Simulation summary

BLYP predicts that Al3PtTa2 in P3m1, #156 has a mean atomic volume of 17.5 Å³/atom.
HSE06 gives delta-Pd2Al3 in P-3m1 (+2% biaxial strain in the (11-20) plane) a mean atomic volume of 16.3 Å³/atom.
r2SCAN predicts that fluorite CdF2 in Fm-3m has a mean atomic volume of 13.1 Å³/atom. Experimentally, CdF2 (Fm-3m) has a volume of 13.03 Å³/atom (diffraction).
MS-B86bl predicts that GaAg2BiS4 in I-4, #82 has a mean atomic volume of 25.2 Å³/atom.
optB88-vdW gives Al2PSb in R3m (+1.5% uniaxial strain along [0001]) a mean atomic volume of 25.4 Å³/atom.
HSE06 gives RuPSe in P21/c, #14 (under 3 GPa) a mean atomic volume of 15.8 Å³/atom.
optB88-vdW predicts that AcKSeTe in R3m, #160 has a mean atomic volume of 37.5 Å³/atom.
MACE-MPA-0 (machine-learned potential) predicts that Sr2BiNbO6 in R-3 has a mean atomic volume of 15.4 Å³/atom.
SCAN0 gives BiCdSbTe in R3m, #160 a mean atomic volume of 38.4 Å³/atom.
LDA gives RbCN in Pmmn, #59 a mean atomic volume of 23.6 Å³/atom.
PET-OMAD-S (machine-learned potential) predicts that T′-CuLa2O4 (biaxially strained by +1% in the (001) plane) has a mean atomic volume of 14.4 Å³/atom. In the lab, unstrained CuLa2O4 (Cmce) shows a volume of 13.58 Å³/atom (diffraction).
HISS predicts that Pt2Te in P63/mmc, #194 has a mean atomic volume of 19.1 Å³/atom.
HSE06+D3 gives BeSe in P4/nmm (+1% uniaxial strain along [100]) a mean atomic volume of 18.8 Å³/atom.
MACE-MPA-0 (machine-learned potential) predicts that Li2InGaTe4 in I-4 has a mean atomic volume of 31.9 Å³/atom.
PBEsol gives zinc-blende CdTe in F-43m, #216 a mean atomic volume of 34.2 Å³/atom. Experimentally, it has a volume of 34.01 Å³/atom (diffraction).
r2SCAN+rVV10 predicts that Ni4RhTa in F-43m, #216 (biaxially strained by -0.75% in the (001) plane) has a mean atomic volume of 11.7 Å³/atom.
SevenNet-0+D3(BJ) (machine-learned potential) predicts that GaSeI in P21/m has a mean atomic volume of 32.0 Å³/atom.
SevenNet-l3i5 (machine-learned potential) predicts that Cs2NaInBr4 in P2/m has a mean atomic volume of 41.5 Å³/atom.
PBEsol predicts that rock-salt CaO in Fm-3m, #225 (uniaxially strained by -1.5% along [110]) has a mean atomic volume of 13.4 Å³/atom. In the lab, unstrained CaO (Fm-3m) shows a volume of 13.92 Å³/atom (300 K, diffraction).
rVV10 predicts that NbV3S10 in Pm has a mean atomic volume of 21.7 Å³/atom.
r2SCAN+SOC predicts that InGaPBi in P3m1, #156 has a mean atomic volume of 28.7 Å³/atom.
PBEsol+D3(BJ) predicts that wurtzite BP in P63mc (+0.5% biaxial strain in the (10-10) plane) has a mean atomic volume of 11.6 Å³/atom. As measured, unstrained BP (F-43m) has a volume of 11.68 Å³/atom (diffraction).
r2SCAN predicts that Al8Ca3Ba in P3m1, #156 has a mean atomic volume of 22.4 Å³/atom.
PBEsol predicts that Ag4CaP2 in Cmmm, #65 (biaxially strained by +1.6% in the (001) plane) has a mean atomic volume of 18.0 Å³/atom.